Crystal  Symmetry  System  experimental value  Method  Remark  Theoretical band gap [eV]
tetragonal ZnMnSi  P4/nmm, No. 129  -  -  HSE06  not the ground state; doubtful: the cell isn't fully relaxed  0.00
TaNbCo4  P-3m1  P-3m1 order with 62% unlike pairs  -  HSE06  -  0.00
rhombohedral LaSc3O6  R-3, No. 148  -  -  HSE06  -  5.61
tetragonal Ir2Ni4In2C  P4/mmm, No. 123  -  -  HSE06  -  0.00
orthorhombic Mo2Co5Rh  Amm2, No. 38  +3% biaxial strain parallel to (010), zero out-of-plane strain  -  HSE03  -  0.00
Ca2HgO2I2  C2/m  -  -  LAK  -  2.60
NiAl3  Pmmm  -2.4% biaxial strain in the (010) plane  unstrained NiAl3 (Pnma): band gap 0 eV (metallic, no gap)  HSE06  -  0.00
orthorhombic VPt3  Pmmn, No. 59  -  -  r2SCAN+SOC  -  0.00
Ti3Al  P63/mmc  +1% biaxial strain in the (11-20) plane  unstrained Ti3Al (P63/mmc): band gap 0 eV (metallic, no gap)  HSE06  -  0.00
GeAsSe  Pnna  +4.5% uniaxial strain along [100]  -  TPSSh  -  1.99
rhombohedral Y5Zr3N8  R-3m, No. 166  -  -  r2SCAN+SOC  -  0.00
hexagonal Cu2VGaO4  P-6m2, No. 187  cell parameters taken from Cu2AlGaO4  -  BEEF-vdW  -  0.00
Rb2GeH5F  I4mm  -  -  HSE06  -  2.80
tetragonal MnCo3Pt2Ni2  P-4m2, No. 115  -  -  PBEsol  -  0.00
trigonal ordered Hg0.25Cd0.75S0.875Se0.125  P3m1, No. 156  -  -  PBEsol  -  0.23
NpAsTe  P4/nmm  -  -  PBEsol+SOC  -  0.00
monoclinic Ca2GeF8  C2/m, No. 12  cell parameters taken from Sr2GeF8  -  HSE06  -  7.45
pseudobrookite MgTi2O5  -  -  band gap 3.4 eV (pseudobrookite)  LDA  -  2.75
orthorhombic SnTiO3  Amm2, No. 38  -  SnTiO3 (R-3): band gap 1.82 eV (powder, diffuse reflectance)  LDA  -  1.29
tetragonal Mg3Rh4Ga  P4/mmm, No. 123  -  -  rMS-RPBEl  -  0.00
monoclinic SbAs3Te6  P21/m, No. 11  +3.6% biaxial strain parallel to (001), zero out-of-plane strain  -  HSE06  -  0.68
rhombohedral GeBi2Te4  R-3m, No. 166  -  band gap 0.18 eV  mBJ  -  0.88
α-SnO  -  ε_[110] = +2.4%, uniaxial  unstrained SnO (P4/nmm): band gap 0.7 eV  LDA  -  0.20
trigonal Hf4VS9Te  P3m1, No. 156  cell parameters taken from Hf4ZrS9Te  -  rev-vdW-DF2  -  0.00
orthorhombic C4H16Cl6N2Pt  Immm, No. 71  ε_[100] = -2.4%, uniaxial  -  B3LYP  -  3.87
orthorhombic Ga4AlB3N8  Pmm2, No. 25  -  -  r2SCAN0  -  5.18
tetragonal ordered NiWSi1.5Ge0.5  P4mm, No. 99  sheared by +4.5% between the [100] and [001] axes  -  r2SCAN+SOC  -  0.00
trigonal YScAu2Si2  P3m1, No. 156  8 GPa  -  r2SCAN  -  0.00
tetragonal MgTiZn  P4/nmm, No. 129  -  -  HSE06  -  0.00
Co2PtFe4  I4mm  -  -  HSE06  -  0.00
cubic BaBiS3  Pm-3m, No. 221  -  -  HSE12  -  0.00
gamma-Ni2SiO4  -  biaxially strained by +2% in the (001) plane  -  PBEsol  -  0.71